{"formula": "Ti3Te2", "sg": "I4/mmm", "xc": "r2SCAN+D3(BJ)", "V/N [Å^3/atom]": 21.5}
{"formula": "tetragonal WRu2Ni", "sg": "#139", "xc": "SevenNet-0 (machine-learned potential)", "V/N [Å^3/atom]": 13.7}
{"formula": "orthorhombic MgZnZr2Rh2", "sg": "#74", "xc": "PBEsol", "V/N [Å^3/atom]": 16.7}
{"formula": "Sc2C", "sg": "P-3m1", "case": "+1% biaxial strain in the (0001) plane", "xc": "r2SCAN", "V/N [Å^3/atom]": 18.4}
{"formula": "K3HCl2", "sg": "P-3m1", "xc": "GAM", "V/N [Å^3/atom]": 29.4}
{"formula": "rhombohedral InAl4N4Sb", "sg": "#160", "xc": "r2SCAN", "V/N [Å^3/atom]": 14.6}
{"formula": "TiPt2S2Se4", "sg": "P3m1", "case": "at 4 GPa", "xc": "HSE06+D3(BJ)", "V/N [Å^3/atom]": 18.1}
{"formula": "orthorhombic PdAgO2", "sg": "#47", "case": "(001)-plane biaxial strain: +2%", "xc": "HSE06", "V/N [Å^3/atom]": 13.9}
{"formula": "NaCl-type SnSe", "case": "under uniaxial strain of +1.2% in the [110] direction", "xc": "PBEsol", "V/N [Å^3/atom]": 26.4, "experiment": "unstrained SnSe (Fm-3m): volume = 27.27 Å³/atom (diffraction)"}
{"formula": "α-AgGaO2", "sg": "R-3m", "case": "+1% uniaxial strain along [11-20]", "xc": "r2SCAN", "V/N [Å^3/atom]": 12.0, "experiment": "unstrained AgGaO2 (Pna21): volume = 13.59 Å³/atom (293 K, diffraction)"}
{"formula": "monoclinic IrCu2", "sg": "#12", "xc": "MS1", "V/N [Å^3/atom]": 12.3}
{"formula": "rhombohedral Ga2Al2BP5", "sg": "#160", "xc": "PET-OMat-S+D3(BJ) (machine-learned potential)", "V/N [Å^3/atom]": 18.4}
{"formula": "cubic ScF3", "sg": "#221", "xc": "HISS", "V/N [Å^3/atom]": 16.4, "experiment": "volume = 16.15 Å³/atom (300 K, diffraction)"}
{"formula": "hexagonal PtS2", "sg": "#186", "xc": "LDA", "V/N [Å^3/atom]": 18.2, "experiment": "PtS2 (P-3m1): volume = 18.26 Å³/atom (diffraction)"}
{"formula": "rhombohedral Cd3ZnSeTe3", "sg": "#160", "case": "(10-10)-plane biaxial strain: -0.75%", "xc": "optB88-vdW", "V/N [Å^3/atom]": 33.1}
{"formula": "monoclinic ZrTiPSe2", "sg": "#10", "xc": "vdW-DF3-opt1", "V/N [Å^3/atom]": 20.3}
{"formula": "HfPtAg2", "sg": "I4/mmm", "xc": "optB86b-vdW", "V/N [Å^3/atom]": 17.2}
{"formula": "monoclinic MgCu2SnSeTe3", "sg": "#8", "xc": "PBEsol", "V/N [Å^3/atom]": 27.8}
{"formula": "Cd2GaAl2", "sg": "P2/m", "xc": "PET-OMat-S (machine-learned potential)", "V/N [Å^3/atom]": 20.5}
{"formula": "hexagonal Co3Si", "sg": "#194", "case": "under uniaxial strain of -1.2% in the [0001] direction", "xc": "rVV10", "V/N [Å^3/atom]": 10.5}
{"formula": "rhombohedral Cu3VS3Te", "sg": "#160", "xc": "r2SCAN", "V/N [Å^3/atom]": 20.8}
{"formula": "monoclinic HgZnCdSe3", "sg": "#9", "case": "under uniaxial strain of +1% in the [010] direction", "xc": "HSE06", "V/N [Å^3/atom]": 27.1}
{"formula": "MoSi2-type Au2Al", "case": "(110)-plane biaxial strain: +1%", "xc": "PET-OMAD-S (machine-learned potential)", "V/N [Å^3/atom]": 16.2}
{"formula": "triclinic CdAgScTe3", "sg": "#1", "xc": "PET-OMat-S (machine-learned potential)", "V/N [Å^3/atom]": 35.2}